First-principles data

Be$_{3}$CuMnTi (R3m, no. 160) by r²SCAN -> volume 11 Å³/atom
Mo$_{7}$V$_{3}$Al$_{2}$O$_{18}$ (P3, no. 143) by r²SCAN+U -> volume 11 Å³/atom
GeS2 (P42/nmc) by r²SCAN+D4 -> volume 22 Å³/atom; vs experiment: GeS2 (I-42d): volume 22.88 Å³/atom (diffraction)
GaZnRh$_{4}$Li$_{2}$ (R$\bar{3}$m, no. 166) by r²SCAN -> theoretical band gap 0.0 eV
Ru$_{3}$GdB$_{2}$ (P6/mmm, no. 191) by r²SCAN -> density 10.14 g/cm³, energy above competing phases 6 meV/atom, cohesive energy 6.37 eV/atom, states at Fermi level 0.62 per eV per atom
AlGaPt (F$\bar{4}$3m, no. 216), pair: Al Ga by a learned potential, in random cells that it relaxed and DFT didn't -> ordering energy by a learned potential -1 meV per atom
TcMoN$_{10}$Cl$_{5}$ (Pm, no. 6) by r²SCAN -> largest atomic moment 0.74 μB, magnetisation 0.07 T, size of the spin polarisation at Fermi level 97 %
MnMg$_{2}$LiO$_{4}$ (Imma, no. 74) by r²SCAN+U -> volume 9 Å³/atom